First-principles data

PBEsol run on tungsten finished: bulk modulus B = 327 GPa; vs experiment: bulk modulus 323.2 GPa (298 K, isothermal)
LDA run on Hf2SSe2Te [P3m1], on the lattice of Mo2SSe2Te finished: density of states N(E) averaged over approximately EF ± 0.2 eV = 0.623 states/eV per atom
PBEsol run on ordered Ge0.75Si0.25 [P-4m2] finished: E_form = 0.01 eV per atom
PBE run on Hf3VCN3 [Amm2], spins ferromagnetic finished: density of states N(E) averaged over approximately EF ± 0.4 eV = 0.363 states/eV per atom, spin polarization near EF = 9.85 %, maximum spin magnetic moment on a single atom = 0.941 μB
SevenNet-l3i5 (machine-learned potential) run on epsilon-iron monosilicide, +1% biaxial strain in the (111) plane finished: average volume per atom = 11.1 Å³/atom
rev-vdW-DF2 run on Cr2OSeI2 [Pmm2] finished: E_form = -0.71 eV per atom
LDA run on ordered W0.5Mo0.5S2, two-dimensional (2D) nanosheet finished: E_vac − E_CBM = 4.45 eV
r²SCAN+SOC run on Ba2ZrSnO6 [Fm-3m], +3.6% shear strain between [001] and [110] (remark: doubtful) finished: electron effective mass m* = 0.46 mₑ
PBEsol run on α-gallium, -1.6% uniaxial strain along [010] finished: minimum optical phonon frequency ω_min at the Γ point (imaginary modes negative) = 72.63 1/cm
PBEsol run on RuCoNi2Si8 [R3m] finished: average volume per atom = 13.3 Å³/atom
PET-OMat-S (machine-learned potential) run on TaNbBi2 [Imm2] finished: minimum optical phonon frequency ω_min at the Γ point (imaginary modes negative) = 73.91 1/cm
LAK run on Li2IBr [P4/mmm] finished: electron effective mass m* = 0.39 mₑ
PET-OMat-S (machine-learned potential) run on CoNi2Si6 [P-3m1], -4.5% biaxial strain in the (0001) plane, other dimensions held finished: total energy per atom referenced to zero strain = 66.66 meV per atom, avg. in-plane stress (+ = tension) = -20.31 GPa
PBE run on Fe2SbCl, two-dimensional (2D) nanosheet, on the lattice of Fe2AsCl (remark: doubtful) finished: work function = 4.93 eV
optB86b-vdW run on Ge2Sc2Te5 [P-3m1], +3% uniaxial strain along [1-100] (remark: doubtful) finished: electron effective mass m* = 0.39 mₑ
LDA run on SiGe [P63/mmc] finished: minimum optical phonon frequency ω_min at the Γ point (imaginary modes negative) = 59.62 1/cm
PET-OMAD-S (machine-learned potential) run on Sn2Pt2S7Se [Cm] (remark: without LO-TO splitting) finished: highest Γ-point phonon frequency = 328 1/cm
r²SCAN+rVV10 run on Zr4C3N [R-3m] finished: calculated band gap Eg = 0.00 eV
PBEsol run on Ni3Cu3Sn2 [Pm] finished: E_form = -0.13 eV per atom
HSE06@PBE run on Ga2AlP3 [P3m1], +2.4% uniaxial strain along [1-100] finished: calculated band gap Eg = 2.14 eV
SCAN run on PbSnI4, sheet finished: calculated band gap Eg = 2.38 eV
rev-vdW-DF2 run on CdI2-type iron(II) bromide finished: lattice parameter a = 3.676 Å, lattice constant c = 6.224 Å, volumetric mass density = 4.917 g cm⁻³, mean NN distance = 2.603 Å; vs experiment: a = 3.776, c = 6.227 Å (293 K, diffraction), density 4.636 g/cm³ (C6)
optB88-vdW run on γ-titanium aluminide [P4/mmm] finished: average volume per atom = 16.1 Å³/atom
r²SCAN+rVV10 run on ordered NiGe0.25Si0.75 [Pm], -3% biaxial strain in the (001) plane finished: density of states N(E) averaged over approximately EF ± 0.2 eV = 0.287 states/eV per atom
PBEsol run on WCrCN [I-4m2], at 6 GPa finished: density of states N(E) averaged over approximately EF ± 0.2 eV = 0.635 states/eV per atom, spin polarization near EF = 19.97 %, maximum spin magnetic moment on a single atom = 1.683 μB
PET-OMat-S (machine-learned potential) run on HgZnSe2 [P3m1], +1.2% uniaxial strain along [1-100] finished: average volume per atom = 27.2 Å³/atom
vdW-DF-cx run on GaInAsSb [R3m], +4.5% uniaxial strain along [0001] finished: total energy per atom referenced to zero strain = 15.76 meV per atom, uniaxial tensile stress (negative in compression) = 3.773 GPa
PET-OMat-S (machine-learned potential) run on Au3In4Sn2 [P3m1] finished: G_VRH = 15.65 GPa, E_Hill = 41.87 GPa, second-order elastic constant C11 = 64.71 GPa, second-order elastic constant C12 = 32.61 GPa, second-order elastic constant C13 = 31.82 GPa, second-order elastic constant C33 = 65.59 GPa
SevenNet-0 (machine-learned potential) run on RbAg2I3 [Cmcm] finished: average volume per atom = 41.5 Å³/atom
PBE run on Fe3C2 [I4/mmm], +1.5% biaxial strain in the (001) plane, other dimensions held finished: density of states N(E) averaged over approximately EF ± 0.2 eV = 1.002 states/eV per atom, spin polarization near EF = -43.44 %, maximum spin magnetic moment on a single atom = 2.131 μB, avg. in-plane stress (+ = tension) = 7.332 GPa
optB88-vdW run on In2AlTe2S2 [P3m1] finished: calculated band gap Eg = 0.00 eV
LAK run on SnGe6Pb [Pm] (remark: doubtful: it includes the strain energy of another functional's geometry) finished: E_form = 0.12 eV per atom